Computed values

Crystal & Symmetry & System & Functional & Computed E_gap [eV] & expt. \\
\hline
Bi4Sb4S6TeSe5 & Pm, no. 6 & - & HSE06+D3(BJ) & 0.6 & - \\
gallium(II) sulfide & P-6m2, no. 187 & - & HSE06@PBE & 2.3 & GaS (layered hexagonal, P63/mmc): band gap 2.52 eV (photoconductivity spectroscopy) \\
B2NP & R3m & (11-20) surface, 8.7 Å film & HSEsol & 1.1 & - \\
ordered Si0.875Ge0.125 & P-43m, no. 215 & - & DFT (PBE) & 0.4 & - \\
PbSnSTe & R3m, no. 160 & (11-20) slab, 4.3-Å-thick slab & DFT (PBEsol) & 1.2 & - \\
ordered SnSe0.75S1.25 & Cm, no. 8 & - & HSE06@PBE & 1.5 & SnSe0.75S1.25 (alloy, P-3m1): optical gap 1.71 eV (300 K, piezoreflectance) \\
GaAlInP3 & P3m1, no. 156 & (11-20) slab, 9.9-Å-thick slab & hybrid DFT (HSE06) & 1.7 & - \\
hexagonal yttrium oxide & P-3m1, no. 164 & (11-20) slab, 7.3-Å-thick slab & HSE06@PBE & 4.2 & bulk Y2O3 (Ia-3): band gap 5.6 eV (approximate) \\
TiCoSi4 & Amm2, no. 38 & (010) slab, 3.5-Å-thick slab & DFT (LDA) & 0.0 & - \\
Na2Au3 & Immm, no. 71 & (100) slab, 7.1-Å-thick slab & PBE+D3(BJ) & 0.0 & - \\
RbAgB2F8 & Amm2, no. 38 & - & AM05 & 3.9 & - \\
rocksalt zinc oxide & Fm-3m, no. 225 & - & HSE06@PBE & 2.8 & ZnO (phase not stated): band gap 3.37 eV (direct, bulk, approximate) \\
SnGePBr & - & 2D sheet & DFT (PBEsol) & 0.8 & - \\
Cd2ZnTe3 & Cmc2_1, no. 36 & (110) slab, 8.8-Å-thick slab & DFT (PBEsol) & 1.7 & - \\
TlGaTe2 & I4/mcm & (100) surface, 12.5 Å film & HSE06@PBE & 1.1 & bulk TlGaTe2 (I4/mcm): band gap 0.84 eV (thermal gap from electrical transport) \\
Cd4TeS3 & P-43m & - & HSE06@PBE & 1.6 & - \\